Ca2Pd3AgGa4 in P-4m2, -0.5% biaxial strain in the (001) plane | DFT-PBEsol | calculated band gap 0.00 eV
Cu3As2O8 in P-1, -2.25% uniaxial strain along [100], other dimensions held | hybrid DFT (HSE06) (remark: not the ground state) | mean nearest-neighbour (NN) spacing 1.733 Å | minimum first-shell distance around As 1.653 Å | maximum first-shell bond length around arsenic 1.712 Å
MnRuIr4 in P2/m | PET-OMat-S (machine-learned potential) | V/N 14.1 Å³ per atom
Ti2GaN in R-3m | DFT-PBEsol | compression modulus 167 GPa [experiment: Ti2GaN (hexagonal, P63/mmc): bulk modulus 189 GPa (fit to compression data up to about 50 GPa)]
Ni2V2Si3Ge in P4mm | hybrid DFT (HSE06) | V/N 12.1 Å³ per atom
MoC in P63/mmc | PBEsol+DMFT | largest long-lived d-shell local moment in the paramagnetic state 0.091 μB | maximum short-time (τ = 0) d-shell moment 1.721 μB | quasiparticle mass renormalization 1.088
TaNbN2 in Pmma | DFT (r2SCAN) | electronic density of states near the Fermi level (within about 0.2 eV) 0.168 states/eV per atom
LiVIrAl in F-43m | optB86b-vdW | speed of sound (longitudinal, polycrystalline) 5.835 km/s | transverse elastic wave velocity in the polycrystal 3.290 km/s | Debye temperature derived from elastic moduli 460.7 K
MoSn2S4Se2 in P-3m1 | r2SCAN+rVV10 | a-axis lattice constant 3.600 Å | cell length c 17.88 Å | calculated density 5.125 g/cc | mean nearest-neighbour (NN) spacing 2.555 Å
SrZnS2O8 in P-3 | DFT (r2SCAN) | formation enthalpy -2.02 eV/atom
Ge2Sn4Se5Te in P3m1, +4.5% shear strain between [1-100] and [11-20] | hybrid DFT (HSE06) | calculated band gap 0.17 eV
Mo3S4Se2 in Cm | PET-MAD-S 1.6+D3(BJ) (machine-learned potential) | V/N 18.8 Å³ per atom
W2ZnC in R-3m | hybrid DFT (HSE06) | electronic density of states near the Fermi level (within about 0.2 eV) 0.314 states/eV per atom | average band velocity magnitude at EF 4.342 10⁵ m/s
CrRuIrGa in R3m, +2% uniaxial strain along [1-100] | DFT (r2SCAN) | net spin moment 0.00 μ_B/atom
TaMnRh6 in P4/mmm | DFT (r2SCAN) | V/N 14.2 Å³ per atom
Ga2AlN3 in P3m1, -2% biaxial strain in the (0001) plane | GLLB-SC | calculated band gap 4.10 eV [experiment: Ga2AlN3 (alloy, P63mc): band gap 4.09 eV (film, photoluminescence peak)]
V4IrNi3 in R-3m, at 6 GPa | DFT (r2SCAN) | net spin moment 0.29 μ_B/atom
InGaPAs in Cm | PET-OMat-S (machine-learned potential) | formation enthalpy -0.27 eV/atom
W3MoSi2 in Fmm2, -1% uniaxial strain along [100] | DFT-PBEsol | V/N 14.3 Å³ per atom
Pt3NiGe4 in Pm | r2SCAN+rVV10 | V/N 15.5 Å³ per atom
Ta5In2C3 in R-3m | PET-OMAD-S (machine-learned potential) | formation enthalpy -0.51 eV/atom
TiW2NiSi4 in Pm | PET-OMat-S (machine-learned potential) (remark: doubtful: it relaxed to a cell whose proportions differ from the given one's by over 8%) | polycrystalline shear modulus in the Voigt-Reuss-Hill approximation 61.62 GPa | E_VRH 166.5 GPa | polycrystalline Poisson's ratio ν (Hill average) 0.351 | speed of sound (longitudinal, polycrystalline) 5.528 km/s | transverse elastic wave velocity in the polycrystal 2.648 km/s | Debye temperature derived from elastic moduli 369.1 K
Ga2Al4P3Sb3 in P-4m2, -3.6% biaxial strain in the (001) plane, other dimensions held | HSE12s | calculated direct gap Eg,dir 1.065 eV | mh* (harmonic average over directions) 0.231 m_e
orthorhombic AgCNS, -2% uniaxial strain along [001] | PET-MAD-S 1.6 (machine-learned potential) | V/N 20.0 Å³ per atom [experiment: unstrained AgCNS (Pnnm): volume 20.16 Å³/atom (diffraction)]